Calculations on orthorhombic ordered Mg0.75Zn0.25O in Imm2 (pressurized to 8 GPa) with DFT (PBEsol) yield an average volume per atom of 10.6 Å3/atom.
With DFT (r2SCAN), we obtain for trigonal HfSi2C3 in P3m1 a unit-cell parameter a of 3.226 Å, a c-axis length of 16.15 Å, a mass density of 6.177 g/cm^3 and a mean NN distance of 1.946 Å.
With HISS, we obtain for Nb4GePN2 in P-6m2 an electronic DOS in a window of about ±0.2 eV centered on the Fermi energy of 0.388 states/eV per atom.
With DFT (PBEsol), we obtain for hexagonal La3Ca in P-6m2 an average volume per atom of 35.9 Å3/atom.
With rVV10, we obtain for orthorhombic Sc2OS2 in Cmc2_1 a lowest q = 0 optical phonon frequency ν_opt (minus sign if imaginary) of 127.3 1/cm.
With DFT (r2SCAN), we obtain for Sn5GeSi3C in Cm an electronic DOS in a window of about ±0.4 eV centered on the Fermi energy of 0.065 states/eV per atom, a maximum phonon frequency at Γ (simulation cell) of 547.4 1/cm and an energy relative to the composition-weighted average of Sn5GeSi4 and Sn5GeC4 in their Imm2 forms of 51.09 meV/atom.
With hybrid DFT (HSE06), we obtain for rhombohedral LaAlO3 in R-3c (-1.6% uniaxial strain along [0001]) a calculated smallest valence-to-conduction band gap at the same k-point of 5.337 eV. When unstrained LaAlO3 (R-3c) is measured, the band gap is 5.6 eV (single crystal, optical measurement).
Calculations on orthorhombic Al3PAsSb in Imm2 with DFT (PBEsol) (remark: without LO-TO splitting) yield a top zone-centre optical mode of 401 1/cm.
With N12, we obtain for EuNiGe3 in I4mm a formation energy of -0.62 eV/atom.
With hybrid DFT (HSE06), we obtain for CaZn2Al2 in P4/mmm a formation energy of -0.25 eV/atom.
Calculations on cubic HfNH in F-43m with DFT (r2SCAN) yield an average volume per atom of 10.0 Å3/atom.
Calculations on cubic ordered Zn0.75Cd0.25Se in P-43m with DFT (PBEsol) yield an average volume per atom of 23.8 Å3/atom.
Calculations on hexagonal HgSnSe2 in P6_3mc with vdW-DF2 yield a formation energy of -0.13 eV/atom.
With hybrid DFT (HSE06), we obtain for In2Ga3As4P in Cm a calculated energy gap of 0.93 eV.
With PET-OMat-S+D3(BJ) (machine-learned potential), we obtain for ZrS2Br2 in C2/m a G_Hill of 12.65 GPa, an E_Hill of 31.83 GPa and a VRH Poisson's ratio of 0.258.
With MVS, we obtain for orthorhombic NiCoMn2Y2Ge4 in C222 an electronic DOS in a window of about ±0.2 eV centered on the Fermi energy of 0.466 states/eV per atom, a spin polarisation near the Fermi level of -17.81 % and a largest single-site spin moment (m_max) of 3.686 μB.